Computed values

formula & symmetry & case & theory & calculated minimum direct band gap [eV] & lab value \\
\hline
IrAsTe (010) & P2$_1$/c, no. 14 & 12.3 Å thick film & HISS+SOC & 0.744 & - \\
InGaP$_2$ (010) & Cm, no. 8 & 10.0 Å thick film & HISS & 2.332 & bulk InGaP2 (alloy, F-43m): band gap = 1.9 eV (295 K) \\